First-principles data

Task: estimate the r²SCAN result for zinc germanium phosphide (P-4m2).
Answer: V/N 19.9 Å³ per atom
Experiment gives ZnGeP2 (I-42d) a volume of 20.05 Å³/atom (diffraction).

Q: What does r²SCAN give for ordered Ga0.5Al0.5F3 (R-3)?
A: The V/N is 11.1 Å³ per atom.